[AM05] ScGaB₂N₄ (space group Amm2, no. 38), under uniaxial strain of +0.5% in the [010] direction: volume = 9 A^3/atom
[PET-OMAD-S+D3(BJ) (machine-learned potential)] WMo₂Si₆ (space group C222, no. 21): formation energy from the elements = -0.6 eV per atom
[vdW-DF-cx] TaMoN₂ (space group P6̄m2, no. 187): volume = 10 A^3/atom
[DFT (PBE)] rutile titanium dioxide (remark: doubtful): min. optical phonon freq. at Γ (imag. as negative) = -91.34 cm⁻¹
[DFT (PBE)] HgZn5S4Se2 (space group Cm), +1.5% biaxial strain in the (001) plane, other dimensions held: calculated E_g^dir = 0.757 eV
[DFT (PBEsol)] MnPd₂Sb (space group Pm3̄m, no. 221): density of states N(E) averaged over approximately E_F ± 0.4 eV = 0.420 states/eV per atom, spin polarization around the Fermi energy = -9.08 %, maximum spin magnetic moment on a single atom = 3.946 μ_B [experimental value: MnPd2Sb (Fm-3m): ordered moment 4.4 μB (for Mn, magnetic and neutron diffraction study)]
[HSE06@PBE] hexagonal cadmium telluride: calculated bandgap energy = 1.5 eV [experimental value: CdTe (P63mc): band gap 1.47 eV (film, UV-Vis absorption)]
[DFT (LDA)] PbSc₂Te₄ (space group R3̄m, no. 166) (remark: without LO-TO splitting): highest phonon wavenumber at q = 0 (without LO–TO splitting) = 244 cm⁻¹
[DFT (PBE)] Ga2BC2 (space group I4/mmm): density of states N(E) averaged over approximately E_F ± 0.2 eV = 0.151 states/eV per atom
[PET-MAD-S 1.6+D3(BJ) (machine-learned potential)] InGaAlAs₃ (space group Pmm2, no. 25), under uniaxial strain of -0.75% in the [001] direction: volume = 24 A^3/atom
[GW (G0W0 from PBE)] half-Heusler TiPtSn (space group F4̄3m, no. 216), +3% (001) biaxial strain: calculated bandgap energy = 0.8 eV
[PET-OMat-S+D3(BJ) (machine-learned potential)] SbTaCl₈ (space group Cmmm, no. 65), pressurized to 2 GPa: volume = 25 A^3/atom
[PET-OMAD-S (machine-learned potential)] Ga5Sb4Bi (space group I-4m2): arithmetic mean of the Voigt and Reuss shear moduli = 23.85 GPa, Hill-averaged Young's modulus = 61.08 GPa, C11 = 82.83 GPa, C12 = 20.24 GPa, C13 = 36.06 GPa, C33 = 67.51 GPa
[Stillinger-Weber (force field)] Hg₄SSeTe₂ (space group Pm, no. 6), pressurized to 1.5 GPa: volume = 29 A^3/atom
[r2SCAN+rVV10] W₂Mo₂Te₅SSe₂ (space group Cm, no. 8), -2.4% (100) biaxial strain: distance from tellurium to the furthest atom in its first coordination sphere = 2.716 Å, strain perpendicular to the (100) plane = 1.258 %
[r2SCAN+rVV10] PtHf₄C₄Sn (space group P3m1, no. 156) (remark: doubtful: it includes the strain energy of another functional's geometry): formation energy from the elements = -0.3 eV per atom
[DFT (PBE)] RbAgO (space group I4/mmm), -0.5% biaxial strain in the (001) plane: volume = 26 A^3/atom [experimental value: unstrained RbAgO (I4/mmm): volume 23.74 Å³/atom (diffraction)]
[DFT (r2SCAN)] Au3TaS2Te2 (space group Cmm2): distance from tellurium to the furthest atom in its first coordination sphere = 2.750 Å
[SevenNet-l3i5 (machine-learned potential)] Ge₅Si (space group P2/m, no. 10) (remark: without LO-TO splitting): highest phonon wavenumber at q = 0 (without LO–TO splitting) = 336 cm⁻¹
[DFT (PBEsol)] Sr₃SnTi₂O₉ (space group Cmmm, no. 65): lattice parameter a = 5.584 Å, lattice constant b = 16.76 Å, c = 3.962 Å, ρ_calc = 5.564 g/cm^3, average nearest-neighbor distance = 2.099 Å, min. Ti–1NN distance = 1.927 Å
[DFT (PBEsol)] Zn2SeTe (space group P-4m2): lattice parameter a = 4.147 Å, c = 5.840 Å, ρ_calc = 5.576 g/cm^3, average nearest-neighbor distance = 2.507 Å, d_min(Zn–any atom) = 2.476 Å
[WC] body-centered cubic cobalt (remark: doubtful: it includes the strain energy of another functional's geometry): E − E_hcp = 111.4 meV atom⁻¹
[DFT (LDA)] InAl4As4Sb (space group Imm2): formation energy from the elements = -0.3 eV per atom
[PBEsol+D3] orthorhombic magnesium germanium nitride, -2.25% (001) biaxial strain: hole effective mass (harmonic mean over directions) = 0.613 m_0, E_strain = 12.58 meV atom⁻¹, ⟨σ_∥⟩ (tension positive) = -7.831 GPa